DFT results

| compound | space group | case | measured | method | remark | result |
|---|---|---|---|---|---|---|
| RbTiO(AsO4) | Pna21 | - | - | B3LYP | - | formation energy per atom -2.31 eV per atom |
| NaCl-type YbSe | - | - | formation enthalpy = -443.9 kJ/mol, or -2.3004 eV/atom (298 K) | optB86b-vdW | - | formation energy per atom -2.00 eV per atom |
| monoclinic KLuW2O8 | - | - | - | LAK | - | formation energy per atom -2.83 eV per atom |
| CrF2 | P21/c | - | formation enthalpy = -181 kcal/mol (single crystal, 298 K) | optB86b-vdW | - | formation energy per atom -2.30 eV per atom |
| Pb3O4 | P42/mbc | - | formation enthalpy = -718.6 kJ/mol (298 K, Kubaschewski thermochemical tables) | vdW-DF3-opt2 | - | formation energy per atom -1.14 eV per atom |
| PbFCl-type SrClF | - | - | C11 = 93.8 GPa (ultrasonic and Brillouin scattering), C12 = 29.6 GPa (ultrasonic and Brillouin scattering) | vdW-DF3-opt2 | - | isotropic shear modulus 28.1 GPa; effective isotropic Young modulus Y 72.1 GPa; ν_iso 0.285; elastic constant C11 94.8 GPa; elastic constant C12 30.6 GPa; elastic constant C13 43.0 GPa |
| cubic BaF2 | Fm-3m | - | a = 6.194 Å (CaF2 type, powder, 300 K, X-ray diffraction) | vdW-DF3-opt2 | - | lattice parameter along the a axis 6.175 Å |
| baghdadite (Ca3ZrSi2O9) | - | - | static permittivity = 10.6 (ceramic, at microwave frequency) | revPBE+D3 | - | low-frequency dielectric constant 12.5 |
| m-HfO2 | - | structure from r2SCAN relaxation | band gap = 5.54 eV (monoclinic, single crystal, optical measurement quoted from earlier work) | evGW0 | - | calculated electronic band gap 6.43 eV |
| MgB4 | Pnma | - | formation enthalpy = -25.1 kcal/mol (298 K, high-temperature equilibrium) | revPBE | - | formation energy per atom -0.14 eV per atom |
| danburite (CaSi2B2O8) | - | - | - | RPBE | - | high-frequency dielectric constant 2.78 |
| KSb5S8 | Pc | - | - | PBE0 | - | volume 27.9 Å3/atom |
| L21 Pd2TiSn | - | - | - | RPBE | - | volume 17.3 Å3/atom |
| rhombohedral Sb2Te3 | R-3m | - | - | r2SCANh | - | calculated smallest direct gap 0.84 eV |
| wolframite-type MnMoO4 | - | - | - | PBE0 | - | lattice parameter along the a axis 4.812 Å; lattice constant b 5.794 Å; c 4.930 Å; unit cell parameter beta 90.64 degrees |
| Ba2YInTe5 | Cmc21 | - | - | MS2 | - | formation energy per atom -1.40 eV per atom |
| NbIr | P4/mmm | - | a = 2.848, c = 3.863 Å (diffraction) | rVV10 | - | lattice parameter along the a axis 2.902 Å; c 3.919 Å |
| VMoO5 | P4/n | - | - | GGA-PBE | - | formation energy per atom -2.15 eV per atom |
| CsAg5Te3 | P42/mnm | - | a = 14.672, c = 4.601 Å (diffraction) | vdW-DF2 | - | lattice parameter along the a axis 15.397 Å; c 4.872 Å |
| Cs2CO3 | P21/c | - | - | RPBE | - | calculated electronic band gap 2.90 eV |
| CrC6O6 | Pnma | - | volume = 14.88 Å³/atom (11 K, diffraction) | GGA-PBE | - | volume 19.7 Å3/atom |
| inverse spinel CoGa2O4 | Imma | - | CoGa2O4 (spinel, Fd-3m): refractive index = 1.98 (single crystal, at 800 nm, ellipsometry) | HSE06 | of the electrons alone, at long wavelengths | refractive index n 1.97; birefringence δ 0.0197 |
| hcp Hf | - | - | shear modulus = 56 GPa (hcp, polycrystal, 298 K), Young's modulus = 141 GPa (hcp), Poisson's ratio = 0.28 (polycrystal average from elastic constants), C11 = 181 GPa (hcp, single crystal), C12 = 75.7 GPa (hcp, single crystal, 173 K, contains 4.1 mass% Zr), C13 = 66.1 GPa (single crystal, 298 K) | optB88-vdW | - | isotropic shear modulus 53.5 GPa; effective isotropic Young modulus Y 139 GPa; ν_iso 0.295; elastic constant C11 184 GPa; elastic constant C12 74.0 GPa; elastic constant C13 74.9 GPa |
| CsCl-type TiNi | - | - | - | PBE+D3 | - | spin magnetic moment of Ti 0.00 Bohr magnetons; spin magnetic moment of Ni 0.00 Bohr magnetons |
| δ-Ni2Si | - | - | - | BEEF-vdW | - | elastic constant C33 318 GPa; elastic constant C44 53.4 GPa; elastic constant C66 68.7 GPa |
| SmPd2Al3 | P6/mmm | - | - | rVV10 | - | P-wave velocity 5.31 km/s; transverse sound velocity 2.95 km/s; θ_Debye 371 K |
| rock salt CaO | - | - | volume = 13.92 Å³/atom (298 K, diffraction) | PET-OMat (a learned potential that was trained on PBE), at its own relaxed structure and not DFT's | - | volume 14.2 Å3/atom |
| thiospinel CuV2S4 | - | - | a = 9.824 Å (spinel) | SCAN | - | lattice parameter along the a axis 9.839 Å |
| AgTaO3 | R3c | structure from r2SCAN relaxation | - | GLLB-SC | - | calculated electronic band gap 4.39 eV |
| cubic NiO | - | - | C44 = 105 GPa (NaCl-type, 296 K) | r²SCAN | - | elastic constant C33 402 GPa; elastic constant C44 81.6 GPa; elastic constant C66 81.6 GPa |
| rutile-type MgH2 | - | - | a = 4.517, c = 3.021 Å (diffraction) | LAK | - | lattice parameter along the a axis 4.502 Å; c 2.980 Å |
| Na2MoO4 | Fd-3m | - | volume = 13.50 Å³/atom (298 K, diffraction) | RPBE | - | volume 14.8 Å3/atom |